Calculated properties

With r²SCAN, we obtain for Cu4RhPtMg2 (I4/mmm, #139) a unit-cell parameter a of 5.278 Å, a c lattice constant of 7.689 Å, a ρ of 9.316 g/cm^3 and a mean nearest-neighbour distance of 2.639 Å. With r²SCAN, we obtain for Al5GaP6 (P-4m2, #115) a unit-cell parameter a of 3.869 Å, a c lattice constant of 16.39 Å, a ρ of 2.643 g/cm^3, a mean nearest-neighbour distance of 2.368 Å, a minimum first-shell distance around Al of 2.365 Å and a maximum first-shell bond length around aluminum of 2.369 Å. Calculations on Al2Ir3Sc (P4/mmm, #123) with r²SCAN yield a unit-cell parameter a of 3.050 Å, a c lattice constant of 9.309 Å, a ρ of 12.95 g/cm^3 and a mean nearest-neighbour distance of 2.628 Å. With r²SCAN, we obtain for Al3P2Sb (I-4m2, #119) a unit-cell parameter a of 4.035 Å, a c lattice constant of 17.09 Å, a ρ of 3.158 g/cm^3, a mean nearest-neighbour distance of 2.440 Å, a minimum first-shell distance around Sb of 2.607 Å and a maximum first-shell bond length around antimony of 2.607 Å. With HSE06, we obtain for H4NF (P63mc) a unit-cell parameter a of 4.418 Å, a c lattice constant of 7.168 Å, a ρ of 1.015 g/cm^3, a mean nearest-neighbour distance of 1.143 Å, a minimum first-shell distance around N of 1.040 Å and a maximum first-shell bond length around nitrogen of 1.041 Å. Experiment gives it a = 4.441, c = 7.173 Å (wurtzite (B4)) and a density of 1.015 g/cm³ (solid, printed as specific gravity). With r²SCAN, we obtain for Cs2SiS3 (C2/m, #12) (-0.75% axial strain in the [010] direction) a unit-cell parameter a of 13.81 Å, a length of lattice vector b of 7.157 Å, a c lattice constant of 10.02 Å, a ρ of 3.213 g/cm^3, a mean nearest-neighbour distance of 2.573 Å and a minimum first-shell distance around Cs of 3.480 Å. Calculations on beta-dialuminium titanium pentaoxide with r²SCAN yield a unit-cell parameter a of 3.592 Å, a length of lattice vector b of 9.347 Å, a c lattice constant of 9.671 Å, a ρ of 3.720 g/cm^3, a mean nearest-neighbour distance of 1.849 Å and an average distance between Ti and its 6 nearest neighbours of 1.973 Å. When Al2TiO5 (Cmcm) is measured, a = 3.593, b = 9.431, c = 9.637 Å (orthorhombic pseudobrookite type, powder, 300 K, Cmcm setting, time-of-flight neutron diffraction, on the paper's own axes) and the density is 3.62 g/cm³ (orthorhombic). With HSE06, we obtain for HgMg2SeTe2 (P1, #1) a unit-cell parameter a of 14.84 Å, a length of lattice vector b of 4.498 Å, a c lattice constant of 6.305 Å, a ρ of 5.086 g/cm^3, a mean nearest-neighbour distance of 2.677 Å and an average distance between Mg and its 4 nearest neighbours of 2.721 Å. With r²SCAN, we obtain for RhNiMg4 (Cmmm, #65) (biaxial ε∥ = -2%, (010) plane) a unit-cell parameter a of 4.270 Å, a length of lattice vector b of 10.40 Å, a c lattice constant of 4.410 Å, a ρ of 4.390 g/cm^3, a mean nearest-neighbour distance of 2.601 Å and a minimum first-shell distance around Rh of 2.608 Å. Calculations on ScRbO2 (P6_3/mmc, #194) (under 6 GPa) with HSE06 yield a unit-cell parameter a of 3.199 Å, a c lattice constant of 12.53 Å, a ρ of 4.858 g/cm^3, a mean nearest-neighbour distance of 2.292 Å, a minimum first-shell distance around Sc of 2.133 Å and a maximum first-shell bond length around scandium of 2.133 Å. Experimentally, ScRbO2 (P63/mmc) at ambient pressure has a = 3.251, c = 12.786 Å (diffraction). Calculations on wolframite-type magnesium molybdate (P2/c, #13) (under 2 GPa) with r²SCAN yield a unit-cell parameter a of 4.668 Å, a length of lattice vector b of 5.669 Å, a c lattice constant of 4.867 Å, a ρ of 4.750 g/cm^3, a mean nearest-neighbour distance of 1.851 Å and a minimum first-shell distance around Mo of 1.775 Å. Calculations on MoNa2Br6 (R-3, #148) with r2SCAN+rVV10 yield a unit-cell parameter a of 7.032 Å, a c lattice constant of 17.87 Å, a ρ of 4.044 g/cm^3, a mean nearest-neighbour distance of 2.632 Å, a minimum first-shell distance around Br of 2.555 Å and a maximum first-shell bond length around bromine of 2.948 Å.